{"compound": "Bi2Ti2V2O11", "space_group": "P1", "method": "PBE+U", "lattice parameter a [Å]": 3.855, "cell length b [Å]": 7.599, "c [Å]": 7.749}
{"compound": "orthorhombic O4PV", "space_group": "Cmcm, No. 63", "system": "-1.5% biaxial strain in the (001) plane", "method": "r2SCAN", "lattice parameter a [Å]": 5.146, "cell length b [Å]": 7.673, "c [Å]": 6.427, "mass density [g/cm^3]": 3.819, "average nearest-neighbour interatomic distance [Å]": 1.595, "smallest first-neighbour distance of oxygen [Å]": 1.515, "experiment": "O4PV (Cmcm): a = 5.232, b = 7.774, c = 6.285 Å (diffraction, on the paper's own axes)"}
{"compound": "Ti3Nb2VN6", "space_group": "Amm2", "system": "-1.5% biaxial strain in the (001) plane", "method": "PET-OMat-S (machine-learned potential)", "E_strain [meV/atom]": 8.114, "average in-plane stress (tensile positive) [GPa]": -8.972}
{"compound": "AlCu2Pt", "space_group": "C2/m, No. 12", "system": "-2% uniaxial strain along [100]", "method": "PBE", "maximum first-shell bond length around aluminum [Å]": 2.799, "average transverse strain [%]": 0.756}
{"compound": "CdI2-type tin diselenide", "system": "at 8 GPa", "method": "r²SCAN+rVV10", "computed direct band gap [eV]": 1.341, "experiment": "SnSe2 (CdI2 type, P-3m1) at ambient pressure: smallest direct gap 1.97 eV (single crystal, 77 K, allowed direct transitions, optical absorption edge)"}
{"compound": "GeMg2N4Sn", "space_group": "Pc, No. 7", "system": "-0.75% biaxial strain in the (100) plane", "method": "mBJ", "computed band gap [eV]": 2.98}
{"compound": "GaInO3", "space_group": "R3c, No. 161", "method": "PBE", "mass density [g/cm^3]": 6.730, "average nearest-neighbour interatomic distance [Å]": 1.998, "lattice parameter a [Å]": 5.323, "c [Å]": 14.03, "⟨d⟩ from the O site to its 4 NNs [Å]": 2.129}
{"compound": "Sc3InGa2N6", "space_group": "Cm", "system": "+1.5% biaxial strain in the (001) plane, other dimensions held", "method": "PBEsol", "computed band gap [eV]": 1.34}
{"compound": "O6Sr2TiZr", "space_group": "P4/mmm, No. 123", "method": "PBE", "remark": "doubtful", "effective mass of electrons [m0]": 0.70}
{"compound": "ordered LiCl0.75Br0.25", "space_group": "C2/m, No. 12", "method": "r²SCAN+rVV10", "computed direct band gap [eV]": 6.458}
{"compound": "N2OTi2", "space_group": "Cmc21, No. 36", "method": "MACE-MPA-0 (machine-learned potential)", "isotropic shear modulus μ (Hill approximation) [GPa]": 25.72, "modulus of elasticity (Hill average) [GPa]": 68.69, "νH": 0.335, "isotropic aggregate VP [km/s]": 6.140, "transverse elastic wave velocity in the polycrystal [km/s]": 3.056, "Debye temperature (elastic) [K]": 398.2}
{"compound": "GaNi5Zn4", "space_group": "P4/m, No. 83", "system": "-3.6% uniaxial strain along [001]", "method": "PBE", "atomic volume [Å3/atom]": 12.1}